Simulation summary

At the B3PW91 level, BaO$_{6}$Cl$_{2}$ (No. 43) shows a computed largest spacing between adjacent energy levels near the Fermi level of 7.606 eV and a computed electronic gap between occupied and empty levels of 7.606 eV.

According to DFT (PBEsol), Pb$_{2}$RbBr$_{5}$ (No. 69) has a computed largest spacing between adjacent energy levels near the Fermi level of 2.944 eV and a computed electronic gap between occupied and empty levels of 2.944 eV. When Pb2RbBr5 (I4/mcm) is measured, the optical gap is 3.47 eV (polarized optical absorption edge).

According to HSE06 hybrid DFT, a neutral vacancy on the gallium sublattice (VGa) (site 3 of 3) in Ga$_{3}$In$_{5}$P$_{4}$As$_{4}$ (No. 8) (calculated in a cell of 32 atoms) (remark: doubtful: a hybrid seldom loses a moment, so this one has probably kept a false state from its start) has a computed largest spacing between adjacent energy levels near the Fermi level of 0.655 eV, a computed electronic gap between occupied and empty levels of 0.000 eV, a net magnetic moment of the simulation cell (spin only) of 0.000 Bohr magnetons and a highest spin magnetic moment among all atomic sites of 0.000 Bohr magnetons.

At the HSE06 hybrid DFT level, AlAgGeSe$_{4}$ (No. 82) shows a computed largest spacing between adjacent energy levels near the Fermi level of 2.404 eV and a computed electronic gap between occupied and empty levels of 2.404 eV. When AlAgGeSe4 (phase not stated) is measured, the band gap is 2.02 eV.

According to MS-PBEl, AlFe$_{2}$Mn (No. 139) has a computed largest spacing between adjacent energy levels near the Fermi level of 0.214 eV and a computed electronic gap between occupied and empty levels of 0.214 eV.

At the r2SCAN+D4 level, P2S7 (P-1) shows a computed largest spacing between adjacent energy levels near the Fermi level of 2.073 eV and a computed electronic gap between occupied and empty levels of 2.073 eV.

According to DFT (PBEsol), arsenic on the tellurium site (AsTe) (next to 2 Bi, 3 K and 1 Sc) in BiScK$_{2}$Te$_{4}$ (No. 10) (on 1 of 16 sublattice sites) has a computed largest spacing between adjacent energy levels near the Fermi level of 1.293 eV and a computed electronic gap between occupied and empty levels of 0.000 eV.

According to HSE06 hybrid DFT, Al$_{3}$In$_{2}$P$_{3}$As$_{2}$ (No. 8) has a computed largest spacing between adjacent energy levels near the Fermi level of 2.035 eV and a computed electronic gap between occupied and empty levels of 2.035 eV.